When L10 iron platinum (ε<sub>biax</sub> = +1.5% in the (001) plane) is calculated with DFT-PBEsol, the D(E) averaged from about 0.2 eV below to about 0.2 eV above E<sub>F</sub> is 0.683 states/eV per atom, the mean carrier speed at the Fermi energy is 4.881 10⁵ m/s, the spin polarization ratio near the Fermi energy is -40.36 %, the highest spin magnetic moment among all atomic sites is 2.897 Bohr magnetons, the E<sub>strained</sub> − E<sub>unstrained</sub> is 6.002 meV atom⁻¹ and the mean biaxial stress (tension positive) is 4.499 GPa. Experiment gives FePt (P4/mmm) an ordered moment of 2.8 μB (for Fe, by neutron diffraction, on a bulk sample).
We ran WC on In1 N4 Y1 Zr2 (space group Cmmm) and found that its D(E) averaged from about 0.2 eV below to about 0.2 eV above E<sub>F</sub> is 0.234 states/eV per atom.
When AuAgIn3 (space group C2) (on the lattice of AuAgSn3) is calculated with DFT-PBE (remark: doubtful), the D(E) averaged from about 0.2 eV below to about 0.2 eV above E<sub>F</sub> is 0.451 states/eV per atom.
We ran DFT-PBE on Mn1 Se6 Sr2 Ti1 (space group Fm-3m) and found that its D(E) averaged from about 0.2 eV below to about 0.2 eV above E<sub>F</sub> is 0.438 states/eV per atom, its spin polarization ratio near the Fermi energy is 27.71 % and its highest spin magnetic moment among all atomic sites is 3.289 Bohr magnetons.
When SrEuCuO4 (space group I4mm) is calculated with PW91+U, the D(E) averaged from about 0.2 eV below to about 0.2 eV above E<sub>F</sub> is 0.275 states/eV per atom, the spin polarization ratio near the Fermi energy is 16.46 % and the highest spin magnetic moment among all atomic sites is 5.924 Bohr magnetons.
When ordered Hf<sub>0.75</sub>Zr<sub>0.25</sub>N (space group Cmmm) is calculated with DFT-PBE, the D(E) averaged from about 0.2 eV below to about 0.2 eV above E<sub>F</sub> is 0.326 states/eV per atom, the modulus of rigidity (Hill average) is 153.6 GPa, the Young's modulus (Voigt–Reuss–Hill average) is 386.0 GPa, the Hill-averaged Poisson ratio is 0.257, the polycrystalline longitudinal sound velocity is 6.245 km/s and the v<sub>t</sub> (polycrystal) is 3.573 km/s.
We ran DFT-PBEsol on In1 Se2 Ta1 (space group P-6m2) (sheared by +1.5% between the [0001] and [1-100] axes) and found that its D(E) averaged from about 0.2 eV below to about 0.2 eV above E<sub>F</sub> is 0.367 states/eV per atom, its mean carrier speed at the Fermi energy is 4.901 10⁵ m/s, its E<sub>strained</sub> − E<sub>unstrained</sub> is 0.128 meV atom⁻¹ and its shearing stress is 0.113 GPa.
When ordered NiSi<sub>0.25</sub>Ge<sub>0.75</sub> (space group Pm) (ε<sub>biax</sub> = +0.8% in the (010) plane) is calculated with DFT-PBE, the D(E) averaged from about 0.2 eV below to about 0.2 eV above E<sub>F</sub> is 0.330 states/eV per atom and the mean biaxial stress (tension positive) is 1.307 GPa.
When R8 tin is calculated with DFT-PBE, the D(E) averaged from about 0.2 eV below to about 0.2 eV above E<sub>F</sub> is 0.200 states/eV per atom.
We ran WC on Ni1 W1 (space group P4/mmm) and found that its D(E) averaged from about 0.2 eV below to about 0.2 eV above E<sub>F</sub> is 0.907 states/eV per atom and its mean carrier speed at the Fermi energy is 4.230 10⁵ m/s.
We ran rev-vdW-DF2 on ordered GeS<sub>0.5</sub>Se<sub>1.5</sub> (space group P3m1) and found that its D(E) averaged from about 0.2 eV below to about 0.2 eV above E<sub>F</sub> is 0.253 states/eV per atom.
When PtAgRu3 (space group R3m) is calculated with DFT (LDA), the D(E) averaged from about 0.2 eV below to about 0.2 eV above E<sub>F</sub> is 1.031 states/eV per atom.
We ran DFT-PBE on Al1 Tl3 (space group P-6m2) (at 1 GPa) (remark: doubtful) and found that its D(E) averaged from about 0.2 eV below to about 0.2 eV above E<sub>F</sub> is 0.337 states/eV per atom.
When Ge4 Mn1 Ta1 (space group C2/m) (+2.4% strain applied along the [010] axis) is calculated with DFT-PBEsol, the D(E) averaged from about 0.2 eV below to about 0.2 eV above E<sub>F</sub> is 0.388 states/eV per atom, the spin polarization ratio near the Fermi energy is 10.19 %, the highest spin magnetic moment among all atomic sites is 1.484 Bohr magnetons, the E<sub>strained</sub> − E<sub>unstrained</sub> is 4.013 meV atom⁻¹ and the uniaxial normal stress (compression negative) is 3.835 GPa.
We ran LAK on N5 Nb1 Ti4 (space group C2/m) (ε<sub>biax</sub> = +1% in the (010) plane) and found that its D(E) averaged from about 0.2 eV below to about 0.2 eV above E<sub>F</sub> is 0.418 states/eV per atom.
We ran DFT (LDA) on Pt5 Sb1 Si1 (space group P4/mmm) and found that its D(E) averaged from about 0.2 eV below to about 0.2 eV above E<sub>F</sub> is 0.462 states/eV per atom.
When Ir1 Mo1 Si1 (space group F-43m) is calculated with DFT (LDA), the D(E) averaged from about 0.2 eV below to about 0.2 eV above E<sub>F</sub> is 0.711 states/eV per atom and the mean carrier speed at the Fermi energy is 3.945 10⁵ m/s.
We ran DFT-r2SCAN on titanium monosilicide (TiSi) (space group Cmmm) (ε<sub>biax</sub> = +1.6% in the (010) plane) and found that its D(E) averaged from about 0.2 eV below to about 0.2 eV above E<sub>F</sub> is 0.501 states/eV per atom, its E<sub>strained</sub> − E<sub>unstrained</sub> is 4.616 meV atom⁻¹ and its mean biaxial stress (tension positive) is 2.629 GPa.
We ran DFT-PBEsol on CuInO2 (space group P3m1) and found that its D(E) averaged from about 0.2 eV below to about 0.2 eV above E<sub>F</sub> is 0.447 states/eV per atom and its mean carrier speed at the Fermi energy is 1.883 10⁵ m/s.
We ran DFT-PBE on Fe2 Mn1 Pt1 (space group Pmm2) (-1.5% strain applied along the [010] axis) and found that its D(E) averaged from about 0.2 eV below to about 0.2 eV above E<sub>F</sub> is 0.844 states/eV per atom, its spin polarization ratio near the Fermi energy is -18.13 %, its highest spin magnetic moment among all atomic sites is 3.357 Bohr magnetons, its E<sub>strained</sub> − E<sub>unstrained</sub> is 0.450 meV atom⁻¹ and its uniaxial normal stress (compression negative) is -0.672 GPa.
When Al3 Mg5 (space group C2) is calculated with DFT (LDA), the D(E) averaged from about 0.2 eV below to about 0.2 eV above E<sub>F</sub> is 0.429 states/eV per atom.
When Hf2 N5 Nb2 Zr1 (space group Immm) is calculated with DFT-PBEsol, the D(E) averaged from about 0.2 eV below to about 0.2 eV above E<sub>F</sub> is 0.442 states/eV per atom.
When In1 O4 Sc3 Se2 (space group Amm2) is calculated with DFT (LDA), the D(E) averaged from about 0.2 eV below to about 0.2 eV above E<sub>F</sub> is 0.082 states/eV per atom.
We ran rev-vdW-DF2 on Au1 Cu2 In2 (space group P3m1) and found that its D(E) averaged from about 0.2 eV below to about 0.2 eV above E<sub>F</sub> is 0.254 states/eV per atom.
We ran RPBE on Au1 Bi1 Li2 (space group Fm-3m) and found that its D(E) averaged from about 0.2 eV below to about 0.2 eV above E<sub>F</sub> is 0.351 states/eV per atom and its mean carrier speed at the Fermi energy is 9.500 10⁵ m/s.
We ran DFT-PBE on Ge1 Pd2 Pt2 Si3 (space group Pm) and found that its D(E) averaged from about 0.2 eV below to about 0.2 eV above E<sub>F</sub> is 0.289 states/eV per atom.
When C4 Ge1 Si3 Sn2 (space group R3m) (ε<sub>biax</sub> = +0.5% in the (0001) plane) is calculated with DFT-PBEsol, the D(E) averaged from about 0.2 eV below to about 0.2 eV above E<sub>F</sub> is 0.103 states/eV per atom, the E<sub>strained</sub> − E<sub>unstrained</sub> is 0.658 meV atom⁻¹ and the mean biaxial stress (tension positive) is 1.539 GPa.
When Dy1 Si1 Ti1 (space group P4/nmm) is calculated with DFT-r2SCAN, the D(E) averaged from about 0.2 eV below to about 0.2 eV above E<sub>F</sub> is 2.441 states/eV per atom, the spin polarization ratio near the Fermi energy is -64.08 % and the highest spin magnetic moment among all atomic sites is 4.919 Bohr magnetons. Measurements on it find an ordered moment of 9.4 μB (for Dy, 2 K, neutron powder diffraction).
We ran MS2 on Ru2GeSi (space group P21/m) and found that its D(E) averaged from about 0.2 eV below to about 0.2 eV above E<sub>F</sub> is 0.665 states/eV per atom.
We ran DFT-r2SCAN on titanium disulfide (TiS<sub>2</sub>) (space group P-3m1) and found that its D(E) averaged from about 0.2 eV below to about 0.2 eV above E<sub>F</sub> is 0.100 states/eV per atom.
When Co5 Ru1 Ta1 Ti1 (space group Pmm2) is calculated with r2SCAN+rVV10, the D(E) averaged from about 0.2 eV below to about 0.2 eV above E<sub>F</sub> is 0.962 states/eV per atom.
When Mo3 Nb1 W2 (space group C2/m) (+1.6% (001) biaxial strain, out-of-plane dimension fixed) is calculated with DFT-PBE, the D(E) averaged from about 0.2 eV below to about 0.2 eV above E<sub>F</sub> is 0.492 states/eV per atom.